DFT results

Measurements on Ta2O5 (orthorhombic) find a formation enthalpy of -2048 kJ/mol.
Q: What does MACE-MPA-0 (machine-learned potential) give for Ta2O5 (Cmmm)?
A: The E_f is -3.04 eV/atom.

Measurements on NaO3I (Pnma) find a formation enthalpy of -481.8 kJ/mol (298.15 K, National Bureau of Standards evaluation of thermochemical measurements).
Q: What does SevenNet-l3i5 (machine-learned potential) give for NaO3I (P213)?
A: The E_f is -0.94 eV/atom.

Task: estimate the DFT (PBEsol) result for AuCu2In3 (P-3m1).
Answer: E_f -0.08 eV/atom

Q: What does DFT (PBE) give for SrSnO3 (Imma, #74)?
A: The E_f is -2.16 eV/atom.

Q: What does r²SCAN+D3(BJ)-ATM give for Be4Se3S5 (P1) (remark: doubtful: it includes the strain energy of another functional's geometry)?
A: The E_f is -0.51 eV/atom.

Q: What does DFT (PBE) give for CdZnO2 (P3m1, #156) (remark: doubtful: it includes the strain energy of another functional's geometry)?
A: The E_f is -1.16 eV/atom.

Q: What does r2SCAN meta-GGA give for PdAu6AgIn2 (P3m1, #156) (remark: doubtful: it includes the strain energy of another functional's geometry)?
A: The E_f is -0.10 eV/atom.

Task: estimate the AM05 result for WCoIr (Imma, #74) (remark: doubtful: it includes the strain energy of another functional's geometry).
Answer: E_f 0.05 eV/atom

Task: estimate the MACE-MPA-0 (machine-learned potential) result for RuCoNiGe6 (C2/m).
Answer: E_f -0.15 eV/atom

Q: What does MACE-MPA-0 (machine-learned potential) give for SrAl2HfO6 (P4/mmm, #123)?
A: The E_f is -3.05 eV/atom.

Task: estimate the WC result for HfTiSiGe (Pmma, #51).
Answer: E_f -0.50 eV/atom

Q: What does DFT (PBE) give for Ba3SrTaNbSe9 (P3m1) (remark: doubtful: it includes the strain energy of another functional's geometry)?
A: The E_f is -1.31 eV/atom.

Task: estimate the DFT-LDA result for In2Al2AsSb3 (R3m, #160).
Answer: E_f -0.13 eV/atom

Q: What does SCAN give for Pb2Ga (I4/mmm, #139) (remark: doubtful: it includes the strain energy of another functional's geometry)?
A: The E_f is 0.10 eV/atom.

Task: estimate the r2SCAN meta-GGA result for CuMn7C2 (P4/mmm) (remark: doubtful: it includes the strain energy of another functional's geometry).
Answer: E_f 0.31 eV/atom

Q: What does SevenNet-l3i5 (machine-learned potential) give for Zn4InScO7 (P6_3/mmc, #194)?
A: The E_f is -1.83 eV/atom.

Task: estimate the SevenNet-0 (machine-learned potential) result for CoNi2Sn6 (P-3m1, #164).
Answer: E_f -0.16 eV/atom

Q: What does RPBE give for VSiC2 (P3m1, #156) (remark: doubtful: it includes the strain energy of another functional's geometry)?
A: The E_f is 0.00 eV/atom.

Task: estimate the DFT-LDA result for Sc6FeTe2 (P-62m).
Answer: E_f -0.72 eV/atom

Q: What does DFT (PBE) give for Fe13Sn3 (Pm-3m) (remark: doubtful: it includes the strain energy of another functional's geometry)?
A: The E_f is 0.15 eV/atom.

Q: What does SevenNet-0 (machine-learned potential) give for WPBr (P-6m2) (remark: doubtful: it includes the strain energy of another functional's geometry)?
A: The E_f is -0.11 eV/atom.

Task: estimate the PET-OMat-S (machine-learned potential) result for HgMg3S2Se2 (Cmm2).
Answer: E_f -1.03 eV/atom

Task: estimate the LAK result for HfVO4 (Pmn2_1, #31) (remark: doubtful: it includes the strain energy of another functional's geometry).
Answer: E_f -3.28 eV/atom

Task: estimate the rev-vdW-DF2 result for Ge8SSe4Te3 (Pm, #6).
Answer: E_f -0.18 eV/atom